DFT results

crystal & symmetry & system & method & remark & result & measured \\
\hline
TaNb3TiN5 & P3m1 & - & PET-OMat-S (machine-learned potential) & - & lowest optical phonon at the zone centre (negative if imaginary) 89.00 cm⁻¹ & - \\
HfNb5Pd2 & Immm & +2% biaxial strain in the (100) plane, other dimensions held & r2SCAN & - & mean distance to the nearest neighbour 2.808 Å; shortest distance from Pd to its first shell of neighbours 2.774 Å; longest distance from Pd to its first shell of neighbours 3.182 Å & - \\
Ac$_{2}$NOBr & #119 & - & SevenNet-0 (machine-learned potential) & - & volume 25 Å³ per atom & - \\
Cd$_{2}$I$_{3}$Cl$_{3}$ & #5 & - & N12 & doubtful & hole mass (harmonic mean over directions) 3.488 m_e & - \\
LiNaClI & #9 & - & r2SCAN & - & static permittivity 5 & - \\
La$_{2}$YSnN (lanthanum yttrium tin nitride) & #123 & - & TM & - & density of states within about 0.2 eV of the Fermi level 0.694 states/eV per atom & - \\
CdZn3SeTe3 & Amm2 & - & PBEsol & without LO-TO splitting & top optical phonon 196 cm⁻¹ & - \\
Cd$_{5}$ZnSe$_{2}$Te$_{4}$ & #156 & - & PBEsol & doubtful: the gap is so narrow that the bands may be inverted & hole mass (harmonic mean over directions) 0.141 m_e & - \\
CoAsTe & #31 & - & HSE06 & doubtful: it includes the strain energy of another functional's geometry & energy of formation -0.3 eV per atom & - \\
PbSnO3 & R-3 & - & rSCAN & - & computed smallest direct gap 3.745 eV & PbSnO3 (Fd-3m): band gap 2.8 eV (powder, UV-vis diffuse reflectance) \\
SrZnO2 & R-3m & - & rigid-ion Morse (force field) & doubtful: it relaxed to a cell whose proportions differ from the given one's by over 8% & volume 20 Å³ per atom & SrZnO2 (Pnma): volume 13.90 Å³/atom (diffraction) \\
ScIn$_{4}$N$_{5}$ (scandium indium nitride) & #119 & - & r2SCAN & - & mean electron mass 0.11 electron masses & - \\